We ran rev-vdW-DF2 on a 2D sheet of germanium monohydride (P-3m1, #164) (3 layers) and found that its IP is 5.07 eV.
We ran PBE+D3(BJ) on a 2D sheet of indium(II) telluride (P-6m2, #187) (3 layers) and found that its IP is 4.82 eV.
We ran HSEsol on hexagonal diamond elemental silicon (10-10) (P6_3/mmc, #194) (6.6 Å film, hydrogen-capped) and found that its IP is 5.13 eV.
When a 2D sheet of Sc2F3Br3 (R3, #146) (2 layers) is calculated with LDA (remark: doubtful), the IP is 5.94 eV.
When a 2D sheet of Sb2Se2Te (R-3m, #166) (1 layer) is calculated with PBE+D3(BJ), the IP is 5.41 eV.
When a sheet of Sn3PtSe8 (C2/m) (2 layers) is calculated with rev-vdW-DF2, the IP is 5.99 eV.
When a 2D sheet of MoWS2Se2 (under +2.25% of biaxial strain in its plane) is calculated with r²SCAN, the IP is 5.69 eV.
We ran PBE+D3(BJ) on a sheet of Bi2BrI5 (Cm) (4 layers) (remark: doubtful) and found that its IP is 6.46 eV.
When a (010)-oriented surface of FeNiB2 (iron nickel boride) (P2_1/m, #11) (7.5 Å film) is calculated with PBEsol (remark: doubtful), the IP is 5.36 eV.
When a 2D sheet of delta-gallium(II) selenide (1 layer) is calculated with PBEsol+D3(BJ), the IP is 5.91 eV. In experiments on GaSe (P-6m2), the ionisation energy is 5.4 eV (ultraviolet photoemission in ultrahigh vacuum).
When the (110) surface of SnSSe (Imma) (8.0 Å film) is calculated with r²SCAN, the IP is 6.05 eV.
When ruthenium disulphide (001) (Pnnm, #58) (14.4 Å film) is calculated with r²SCAN, the IP is 5.01 eV.
We ran LAK on In2NP (11-20) (P3m1, #156) (7.8 Å film) and found that its IP is 5.55 eV.
We ran revTPSS on the (0001) surface of SrCd2As2 (P-3m1) (22.0 Å film) and found that its IP is 4.05 eV.
We ran HSE06@PBE on 4H-carborundum (10-10) (8.1 Å film, hydrogen-capped) and found that its IP is 5.63 eV.
When a 2D sheet of indium(II) sulfide (P6_3/mmc, #194) (1 layer) is calculated with PBEsol, the IP is 6.42 eV.
When the (11-20) surface of CdZnO2 (P3m1) (6.9 Å film) is calculated with HSE06@PBE, the IP is 7.13 eV.
When 2H-gallium(III) antimonide (11-20) (8.6 Å film) is calculated with PBEsol, the IP is 4.82 eV. Measurements on GaSb (F-43m) find an ionisation energy of 4.8 eV (photoemission threshold).
We ran PBEsol on Cd3MgS2Te2 (11-20) (R3m, #160) (4.3 Å film) and found that its IP is 5.80 eV.
When the (10-10) surface of wurtzite ZnS (P63mc) (9.8 Å film) is calculated with PBE+D3, the IP is 5.92 eV. As measured, ZnS (phase not stated) has an ionisation energy of 7.5 eV (photothreshold).
We ran PBE on monoclinic hafnium dioxide (001) (P2_1/c, #14) (5.2 Å film) (remark: doubtful: the cells may differ in a second way, such as a distortion that only some of them made, so their differences needn't come from the stated change) and found that its IP is 6.85 eV.
When sodium yttrium oxide (11-20) (R-3m, #166) (3.4 Å film) is calculated with LDA, the IP is 4.68 eV.
When a (100)-oriented surface of Ga2AlSb3 (gallium aluminum antimonide) (Imm2, #44) (4.3 Å film) is calculated with r²SCAN, the IP is 5.14 eV.
We ran PBE on a (010)-oriented surface of LaCu2InO4 (lanthanum copper indium oxide) (C2/m, #12) (7.3 Å film) and found that its IP is 4.22 eV.
We ran LDA on a (11-20)-oriented surface of ScYAlN3 (scandium yttrium aluminum nitride) (P3m1, #156) (4.7 Å film) and found that its IP is 3.70 eV.
When a 2D sheet of SnHf2S3O3 is calculated with PBE (remark: doubtful), the IP is 5.90 eV.
When the (010) surface of Ga3PAs2 (Imm2) (17.8 Å film) is calculated with LDA, the IP is 5.00 eV.
We ran HSE06@PBE on ordered Ge0.8Si0.2 (100) (C2/m, #12) (17.4 Å film, hydrogen-capped) and found that its IP is 4.77 eV.
When Ga2In3P3As2 (11-20) (R3m, #160) (6.1 Å film) is calculated with r²SCAN+D3(BJ), the IP is 5.33 eV.
When a (010)-oriented surface of Bi3Sb (bismuth antimonide) (Cm, #8) (9.1 Å film) is calculated with PBEsol, the IP is 4.32 eV.
We ran PBEsol on HgZnSeTe (11-20) (R3m, #160) (4.3 Å film) and found that its IP is 5.44 eV.
We ran LDA on cubic lanthanum oxide fluoride (110) (F-43m, #216) (8.2 Å film) and found that its IP is 5.23 eV.